According to DFT-PBEsol, Cu4PtAg4 (space group I4/mmm, no. 139) has a volume of 14.2 Å³/atom. In experiments on ZrSi2 (Cmcm), the volume is 16.71 Å³/atom (diffraction). At the DFT (r2SCAN) level, zirconium disilicide (ZrSi2) (space group P2_1/m, no. 11) shows a volume of 16.8 Å³/atom. At the DFT (r2SCAN) level, In3GaAl6As6Sb4 (space group C2, no. 5) shows a volume of 27.1 Å³/atom. At the mBEEF level, Ca2MgInO (space group P4/mmm, no. 123) shows a volume of 21.3 Å³/atom. At the SevenNet-0 (machine-learned potential) level, FeRhCoGa (space group F-43m, no. 216) shows a volume of 12.9 Å³/atom. According to PET-OMat-S (machine-learned potential), Hf8Sn (space group I4/mmm, no. 139) has a volume of 22.3 Å³/atom. At the PET-MAD-S 1.6 (machine-learned potential) level, Mg2Y3In (space group P-3m1, no. 164) shows a volume of 27.1 Å³/atom. At the DFT-PBEsol level, CaLaPTe (space group R3m) shows a volume of 28.9 Å³/atom. According to DFT-PBEsol, Mg3Ir2CdSi2 (space group Cm, no. 8) has a volume of 16.6 Å³/atom. According to DFT-PBEsol, BeZnCuGaSe4 (space group I-4, no. 82) has a volume of 20.6 Å³/atom. According to DFT-PBEsol, V5Se4 (space group I4/m, no. 87) has a volume of 15.3 Å³/atom. At the r2SCAN+SOC level, YZr2Ga (space group Cmcm, no. 63) shows a volume of 23.7 Å³/atom. At the DFT (r2SCAN) level, Ba3SrRh4Co4Sn8 (space group I4mm, no. 107) shows a volume of 22.0 Å³/atom. At the DFT (r2SCAN) level, Hf2TaC2N (space group P3m1) shows a volume of 11.8 Å³/atom. According to MACE-MPA-0 (machine-learned potential), ordered Hf0.75Zr0.25O2 (space group P-42m, no. 111) (remark: doubtful: this method may have relaxed the cell to another structure than the given one) has a volume of 11.4 Å³/atom. At the DFT-PBEsol level, K2MgZrSe4 (space group P2/m, no. 10) shows a volume of 25.6 Å³/atom. According to DFT (r2SCAN), KNaMg2Bi2 (space group P4mm, no. 99) has a volume of 31.4 Å³/atom. According to SevenNet-0 (machine-learned potential), Ca4BiSb3O14 (space group C2/m, no. 12) has a volume of 13.6 Å³/atom. According to MACE-MPA-0 (machine-learned potential), La4InTe3 (space group I4/mmm, no. 139) has a volume of 34.5 Å³/atom. According to DFT-PBEsol, Sr3Al2Sn4 (space group C2/m, no. 12) has a volume of 28.7 Å³/atom. At the PET-MAD-S 1.6 (machine-learned potential) level, LaYBiTe (space group R3m, no. 160) shows a volume of 32.9 Å³/atom. At the PET-OMat-S (machine-learned potential) level, Mn4Fe7RhSi4 (space group P-43m, no. 215) shows a volume of 11.1 Å³/atom. According to HSE06+D3, zirconium disulphide (ZrS2) (space group R-3m, no. 166) has a volume of 23.7 Å³/atom. Experiment gives Ag3Sn (Pmmn) a volume of 18.49 Å³/atom (diffraction). According to WC, Ag3Sn (space group P6_3/mmc, no. 194) has a volume of 18.6 Å³/atom. At the SevenNet-l3i5 (machine-learned potential) level, Ti3TaNb (space group C2/m, no. 12) shows a volume of 17.6 Å³/atom. At the r2SCAN+SOC level, Ba4Sr3Ca2 (space group C2/m) shows a volume of 56.3 Å³/atom. Experimentally, TiO2 (P42/mnm) has a volume of 10.39 Å³/atom (300 K, diffraction). According to PET-OMat-S (machine-learned potential), rutile titanium(IV) oxide (space group P4_2/mnm, no. 136) has a volume of 10.7 Å³/atom. Measurements on Cs3GaAs2 (P21/c) find a volume of 40.30 Å³/atom (diffraction). According to PBEsol+D3(BJ), Cs3GaAs2 (space group C2/c) has a volume of 40.1 Å³/atom. According to DFT-PBEsol, Ga2S2Se (space group I41md) has a volume of 24.7 Å³/atom. According to DFT-PBEsol, In3GaN4 (space group I-42m) has a volume of 14.4 Å³/atom. At the DFT (r2SCAN) level, Sc4ZnC2Bi (space group P-6m2, no. 187) shows a volume of 18.1 Å³/atom. At the DFT (r2SCAN) level, Ca8Pd6CuAg (space group Fmm2) shows a volume of 23.8 Å³/atom.